Simulation summary

Within r2SCAN, ilmenite-type magnesium metasilicate (under biaxial strain of -1.5% in the (11-20) plane) is found to have a computed smallest valence-to-conduction band gap at the same k-point of 7.395 eV. In experiments on unstrained MgSiO3 (enstatite, Pbca), the band gap is 8.8 eV (300 K, normal-incidence specular reflectance).

Within HSE06, C₃H₆CrN₂O₆ in P2₁/m, no. 11 is found to have a computed smallest valence-to-conduction band gap at the same k-point of 2.874 eV.

Within evGW0@r2SCAN, LaAlSe2 in Cm is found to have a computed smallest valence-to-conduction band gap at the same k-point of 2.049 eV and a median optical excitation energy of 5.434 eV.

Within PBE0-1/3, SnGe₂SiS₈ in P-4, no. 81 is found to have a computed smallest valence-to-conduction band gap at the same k-point of 4.766 eV and a median optical excitation energy of 8.083 eV.

calcia in P6₃mc, no. 186 was studied in HSE06, where its computed smallest valence-to-conduction band gap at the same k-point equals 5.160 eV and its median optical excitation energy equals 9.491 eV. Experiment gives CaO (Fm-3m) a smallest direct gap of 7.08 eV (assigned to Γ though others put the least direct gap at X, at an unstated temperature).

Within HSE06, scheelite-type rubidium perrhenate (under biaxial strain of +2% in the (100) plane) is found to have a computed smallest valence-to-conduction band gap at the same k-point of 5.819 eV.

Within r2SCAN+D3(BJ), C₂₈H₂₂O₂S₄ in P2₁/c, no. 14 (at 2 gigapascals) is found to have a computed smallest valence-to-conduction band gap at the same k-point of 1.356 eV.

Within HSE06, a 2D form of MoWS₃Se (uniaxial ΔL/L_0 = -1% along the in-plane direction orthogonal to a shortest lattice vector) is found to have a computed smallest valence-to-conduction band gap at the same k-point of 2.191 eV, a harmonic mean of the directional hole effective masses of 0.445 mₑ, an E_strain of 1.302 meV atom⁻¹ and a uniaxial stress as force per unit width (positive for tension) of -1.446 N/m.

shcherbinaite (vanadia) was studied in LDA+U, where its computed smallest valence-to-conduction band gap at the same k-point equals 2.717 eV. When it is measured, the smallest direct gap is 2.3 eV (powder, diffuse reflectance).

Bi₂Se₂Te in R3m, no. 160 was studied in HSE06+D3(BJ), where its computed smallest valence-to-conduction band gap at the same k-point equals 0.492 eV and its energy relative to the Pm phase equals -32.33 meV atom⁻¹. Experimentally, Bi2Se2Te (alloy, R-3m) has a band gap of 0.25 eV (ARPES at 10-80 K).

LiNCO in R3m, no. 160 was studied in GW (G₀W₀@r2SCAN), where its computed smallest valence-to-conduction band gap at the same k-point equals 8.280 eV.

Within WC, In₂YRbBr₆ in R3, no. 146 is found to have a computed smallest valence-to-conduction band gap at the same k-point of 3.310 eV.

Within Hartree-Fock, C5H9Br4Hg2NO2 in P1 (on the lattice of C5H9Cl4Hg2NO2) is found to have a computed smallest valence-to-conduction band gap at the same k-point of 11.14 eV.

rock-salt rubidium fluoride in Fm-3m, no. 225 (under uniaxial strain of -1% in the [001] direction) was studied in r2SCAN, where its computed smallest valence-to-conduction band gap at the same k-point equals 6.491 eV. In experiments on unstrained RbF (Fm-3m), the band gap is 10.4 eV.

Within HSE06, Sn₃CdPb₂S₆ in C2/m, no. 12 (under uniaxial strain of -2% in the [100] direction) is found to have a computed smallest valence-to-conduction band gap at the same k-point of 0.699 eV.

Within HSEsol, GaZn₂AgO₄ in I-42m, no. 121 (at 16 gigapascals) is found to have a computed smallest valence-to-conduction band gap at the same k-point of 2.261 eV.

CdAg₃KC₆N₆ in P312, no. 149 (under biaxial strain of +1.5% in the (0001) plane) was studied in LDA, where its computed smallest valence-to-conduction band gap at the same k-point equals 2.293 eV.

Within HSE06, Cs3NaTe4 in Immm (+1.6% uniaxial strain along [001], other dimensions held) is found to have a computed smallest valence-to-conduction band gap at the same k-point of 1.582 eV, an E_strain of 0.969 meV atom⁻¹ and a uniaxial tensile stress (negative in compression) of 0.410 GPa.

C in C2/m was studied in r2SCANh, where its computed smallest valence-to-conduction band gap at the same k-point equals 5.699 eV. In the lab, C (diamond, Fd-3m) shows a smallest direct gap of 7.3 eV.

HfBa₂O₄ in I4/mmm, no. 139 (under biaxial strain of -0.5% in the (110) plane) was studied in HSE06@PBE, where its computed smallest valence-to-conduction band gap at the same k-point equals 5.191 eV.

ordered W₀.₇₅Mo₀.₂₅O₃ in I4mm, no. 107 (under uniaxial strain of +1.2% in the [100] direction) was studied in vdW-DF3-opt2, where its computed smallest valence-to-conduction band gap at the same k-point equals 0.379 eV.

Within B3LYP, CdSnMg₂S₄ in C2/m, no. 12 is found to have a computed smallest valence-to-conduction band gap at the same k-point of 3.046 eV.

Within HSE06, AlY₃Te₆ in R-3, no. 148 (fixed Sc₃AlTe₆ cell) is found to have a computed smallest valence-to-conduction band gap at the same k-point of 1.577 eV.

Cd₃MgSSe₃ in P3m1, no. 156 (under biaxial strain of -4.5% in the (0001) plane) was studied in r2SCANh, where its computed smallest valence-to-conduction band gap at the same k-point equals 1.900 eV.

Within evGW0@r2SCAN, calcium peroxide in C2/c, no. 15 is found to have a computed smallest valence-to-conduction band gap at the same k-point of 7.026 eV.

gamma-nitrogen was studied in DD-PBE0, where its computed smallest valence-to-conduction band gap at the same k-point equals 14.60 eV. As measured, N2 (Pa-3) has an optical gap of 8.5 eV (film, 6 K, VUV absorption).

rhombohedral Bi2Se3 in R-3m (-1.5% uniaxial strain along [1-100]) was studied in revM11, where its computed smallest valence-to-conduction band gap at the same k-point equals 5.396 eV. Experiment gives unstrained Bi2Se3 (tetradymite, R-3m) a band gap of 0.27 eV (298 K).

2H-ScCuO2 in P63/mmc (-0.75% uniaxial strain along [0001]) was studied in M06-2X (remark: doubtful: the step to a band edge, which was taken from another method's bands, may not hold here), where its computed smallest valence-to-conduction band gap at the same k-point equals 7.031 eV. Experiment gives unstrained ScCuO2 (3-layer polytype, R-3m) an optical gap of 3.88 eV (powder, UV-vis absorption spectra).

Within HSE06, Ti₂CaBaO₆ in Pmm2, no. 25 (under biaxial strain of +1.2% in the (100) plane) is found to have a computed smallest valence-to-conduction band gap at the same k-point of 4.179 eV.

Al₂InScO₆ in P-3m1, no. 164 was studied in LAK, where its computed smallest valence-to-conduction band gap at the same k-point equals 3.962 eV.

Cs₃H₂F in P-3m1, no. 164 was studied in PBE0, where its computed smallest valence-to-conduction band gap at the same k-point equals 4.639 eV and its median optical excitation energy equals 12.68 eV.

Cu3PSe4 in Pmn21 (-3% biaxial strain in the (001) plane) was studied in PBE0-1/3, where its computed smallest valence-to-conduction band gap at the same k-point equals 2.607 eV. When unstrained Cu3PSe4 (Pmn21) is measured, the band gap is 1.35 eV (optical band gap).